First-principles data

MACE-MPA-0 (machine-learned potential) predicts that rock-salt ScP has a K0 of 99 GPa. r2SCAN meta-GGA predicts that In₅Ga₂PSb₆ in No. 160 ((0001) in-plane biaxial strain of -1%) has a V/N of 31.5 Å³ per atom. GW (G0W0@r2SCAN) predicts that B-Ta₂O₅ in No. 15 (uniaxial strain ∥ [100]: -4.5%, transverse dimensions constant) has a computed band gap of 5.00 eV. In the lab, unstrained Ta2O5 (phase not stated) shows a band gap of 3.9 eV. r2SCAN meta-GGA gives Co₂RhNi₂Al₅ in No. 38 ((010) in-plane biaxial strain of +0.5%) a V/N of 12.0 Å³ per atom. DFT-LDA predicts that O1-NiO₂ in No. 164 (strained +2.25% in shear between [112̄0] and [11̄00]) (remark: doubtful) has a harmonic mean of the directional hole effective masses of 2.801 m_e. GFN1-xTB (tight binding) gives TiMoS₄ in No. 187 ((0001) in-plane biaxial strain of +1%) (remark: doubtful: it relaxed to a cell whose proportions differ from the given one's by over 8%) a V/N of 17.9 Å³ per atom. DFT (PBEsol) gives Cu₄P₃S₄ in No. 2 ((001) in-plane biaxial strain of -2.4%) an energy difference ΔE with respect to the unstrained lattice of 6.875 meV/atom and a half-trace of the in-plane stress tensor (compression negative) of -2.513 GPa. r2SCAN meta-GGA gives chalcopyrite CuGaS₂ (+0.75% uniaxial strain parallel to [100]) a V/N of 18.6 Å³ per atom. Experiment gives unstrained CuGaS2 (I-42d) a volume of 18.72 Å³/atom (diffraction). DFT (PBEsol) predicts that PbAl₂O₄ in No. 11 has a harmonic mean of the directional hole effective masses of 0.678 m_e. r2SCAN+SOC gives ZrTaGa4 in P6/mmm a near-Fermi-level density of states (DOS, window half-width ≈ 0.2 eV) of 0.731 states/eV per atom. r2SCAN+D3(BJ) predicts that COS in No. 160 (under an applied pressure of 3 GPa) has a V/N of 16.8 Å³ per atom. rVV10 gives C13H10N4S5 in C2 (at 1 GPa) a V/N of 11.5 Å³ per atom. MS2 predicts that NiAs-type MoN has a computed band gap of 0.00 eV. In the lab, MoN (hexagonal, ordered, P63mc) shows a band gap of 0 eV (a metal, no gap). MS1 predicts that BiCN2F in Cmcm (remark: doubtful: it includes the strain energy of another functional's geometry) has a formation energy from the elements of -0.36 eV per atom. DFT (PBEsol) gives MgAg3 in Pmmn a formation energy from the elements of -0.17 eV per atom. DFT (PBEsol) gives MgSc₂Fe in No. 123 ((001) in-plane biaxial strain of +1%) (remark: without LO-TO splitting) a highest phonon wavenumber at q = 0 (without LO–TO splitting) of 286 1/cm. r2SCAN meta-GGA gives CoSc₂O in No. 166 a θD^el of 492.6 K. MS-B86bl predicts that Ti₆In₂O in No. 225 has a formation energy from the elements of -0.74 eV per atom. r2SCAN meta-GGA gives Hf₂Nb₂WC₅ in No. 160 (under an applied pressure of 6 GPa) a relative volume variation of -1.919 %. r2SCAN meta-GGA gives γ-MoNi₃ a length of lattice vector a of 4.198 angstrom, a cell length b of 4.977 angstrom, a lattice constant c of 4.419 angstrom, a mass per unit volume of 9.785 g cm⁻³, a mean NN distance of 2.482 angstrom and a shortest Ni nearest-neighbour distance of 2.474 angstrom. Experimentally, it has a = 5.06 Å (oP8, on the paper's own axes). PET-OMat-S (machine-learned potential) gives Y₄Ni₂ZnGa in No. 166 a formation energy from the elements of -0.41 eV per atom. SevenNet-0 (machine-learned potential) gives La₂Ni₄CuSi₃ in No. 115 a formation energy from the elements of -0.66 eV per atom. HSE06 hybrid DFT predicts that CeY₃Rh₄P₄ in No. 5 ((001) in-plane biaxial strain of +1%) has a computed band gap of 0.00 eV. vdW-DF-cx gives Al₅AgSeS₇ in No. 160 a computed minimum direct energy gap of 1.502 eV.